Computed values

1. cubic LiRbHgTe (space group F-43m): B3LYP computed smallest direct gap 2.423 eV, median photon energy of the optical transitions 4.032 eV
2. Ti2TaNi (space group P4/mmm): DFT-HSE06 density of states within about 0.2 eV of the Fermi energy 0.505 states/eV per atom, average band velocity magnitude at E_F 3.383 10⁵ m/s, modulus of rigidity (Hill average) 73.08 GPa, modulus of elasticity (Hill average) 191.7 GPa, stiffness matrix element C11 306.2 GPa, stiffness matrix element C12 69.28 GPa
3. tetragonal Mg4Hg3O7 (space group I4/mmm): PET-OMAD-S (machine-learned potential) bulk modulus K 113 GPa
4. trigonal Ga5AlP4As2 (space group P3m1): DFT-PBEsol computed bandgap energy 0.38 eV
5. monoclinic AlIn2Te2S2 (space group Cm): DFT-r2SCAN mean atomic volume 25.5 Å^3/atom
6. monoclinic SrAl4O7 (space group C2/c), ε_biax = +2% in the (001) plane: CAM-B3LYP computed bandgap energy 8.59 eV; vs experimental value: SrAl4O7 (C2/c): optical gap = 5.11 eV (powder, doped with 15% Dy3+, combustion synthesis, UV absorption)
7. tetragonal MnAg2 (space group P4/nmm): SevenNet-l3i5 (machine-learned potential) (remark: not the ground state) lowest zone-center optical phonon frequency (negative if imaginary) 53.49 cm^-1
8. tetragonal Sr2OPo (space group P4/nmm), +1.5% shear, axes [001] and [110]: RS-DDH computed bandgap energy 2.96 eV
9. Sc4SbTe4 (space group C2/m), -2% uniaxial strain along [001]: DFT-r2SCAN a-axis length 13.80 Å, lattice parameter b 4.159 Å, c-axis length 9.985 Å, ρ_calc 5.400 g/cm³, ⟨d_NN⟩ 2.907 Å, min. Te–1NN distance 2.892 Å
10. trigonal ScInGaN3 (space group P3m1), under 12 GPa pressure: DFT-HSE06 computed bandgap energy 2.93 eV
11. antiperovskite Co4N: SevenNet-0 (machine-learned potential) (remark: without LO-TO splitting) highest-frequency Γ mode without LO–TO splitting 348 cm^-1
12. monoclinic PbTiO3 (space group P21/m), ε_biax = +1.5% in the (100) plane: DFT-PBEsol lowest zone-center optical phonon frequency (negative if imaginary) 41.44 cm^-1, mean electronic dielectric constant ε_∞ 5.365, isotropically averaged refractive index n(λ → ∞) 2.316; vs experimental value: unstrained PbTiO3 (P4mm): electronic permittivity = 7 (300 K); unstrained PbTiO3 (tetragonal, P4mm): refractive index = 2.75 (at 589 nm)
13. orthorhombic SrCl2 (space group Pnma): TM mean atomic volume 29.3 Å^3/atom; vs experimental value: SrCl2 (Fm-3m): volume = 28.23 Å³/atom (diffraction)
14. AgCu2 (space group P63/mmc): MACE-MPA-0 (machine-learned potential) modulus of rigidity (Hill average) 37.25 GPa, modulus of elasticity (Hill average) 100.4 GPa, stiffness matrix element C11 167.2 GPa, stiffness matrix element C12 98.72 GPa, stiffness matrix element C13 70.02 GPa, stiffness matrix element C33 180.0 GPa
15. NaLiHg2I6 (space group Cm): DFT (LDA) (remark: doubtful: it includes the strain energy of another functional's geometry) formation energy from the elements -0.95 eV/atom
16. Ti3C2N (space group I4/mmm): DFT-r2SCAN ρ × λ parallel to the c axis 11.75 10⁻¹⁶ Ω m²
17. tetragonal CdZn2S2Se (space group I-4m2), under 2 GPa pressure: HSEsol computed smallest direct gap 2.380 eV
18. triclinic ordered SnSi0.75Ge0.25Se3 (space group P1): DFT (LDA) average electron effective mass 1.14 mₑ
19. rhombohedral Sr3Be3Sb2AsH3 (space group R3): r²SCAN+D3(BJ)-ATM (remark: doubtful: it includes the strain energy of another functional's geometry) formation energy from the elements -0.78 eV/atom
20. tetragonal FeS (space group P4/nmm): DFT (LDA) mean atomic volume 15.1 Å^3/atom; vs experimental value: volume = 16.98 Å³/atom (diffraction)
21. orthorhombic KLi2F3 (space group Immm): DFT-r2SCAN lowest zone-center optical phonon frequency (negative if imaginary) 134.8 cm^-1
22. Ta6Cr2FeCo3 (space group Immm): PBEsol+DMFT largest local d moment surviving at long times in the paramagnet 0.770 μ_B, maximum equal-time d-shell moment 1.837 μ_B, effective mass enhancement 1.964
23. orthorhombic Rb2PtS2 (space group Immm): DFT-PBEsol (remark: without LO-TO splitting) highest-frequency Γ mode without LO–TO splitting 349 cm^-1
24. rhombohedral Zn2Ga3ScO8 (space group R-3m): SevenNet-0 (machine-learned potential) bulk modulus K 156 GPa
25. tetragonal RhCu2Ga (space group P4/mmm), uniaxial [110] strain of +1%: OFR2 mean atomic volume 12.6 Å^3/atom
26. monoclinic ordered Ca2MgSb0.5As0.5Bi (space group Cm): PET-MAD-S 1.6 (machine-learned potential) (remark: without LO-TO splitting) highest-frequency Γ mode without LO–TO splitting 267 cm^-1
27. Sc2TeSe3 (space group P1), -1.5% biaxial strain in the (010) plane: r²SCANh computed bandgap energy 0.83 eV
28. trigonal MgTe (space group P3m1): DFT-r2SCAN ρ_calc 3.731 g/cm³, ⟨d_NN⟩ 2.799 Å, a-axis length 4.576 Å, c-axis length 22.37 Å, mean distance d_avg of the 4 nearest atoms from the Te site 2.800 Å; vs experimental value: MgTe (wurtzite, P63mc): density = 3.85 g/cm³
29. trigonal Mg2Ti4CN (space group P-3m1): MACE-MPA-0 (machine-learned potential) (remark: without LO-TO splitting) highest-frequency Γ mode without LO–TO splitting 552 cm^-1
30. rhombohedral K2NaYI6 (space group R3): DFT-PBEsol Debye temperature from elastic constants 103.7 K
31. cubic Hf3ZrCN3 (space group Pm-3m): SOGGA density of states within about 0.2 eV of the Fermi energy 0.269 states/eV per atom
32. MoReSi (space group P-62m): BEEF-vdW formation energy from the elements -0.21 eV/atom